We ran SevenNet-0 (machine-learned potential) on NaNbO3 (space group Pm-3m) and found that its mean atomic volume is 12.9 Å³/atom. In the lab, it shows a volume of 12.24 Å³/atom (diffraction).
When SrCoPdGa (space group P21/m) (2 + 2 superlattice) is calculated with r2SCAN, the magnetization M is 0.39 μB/atom.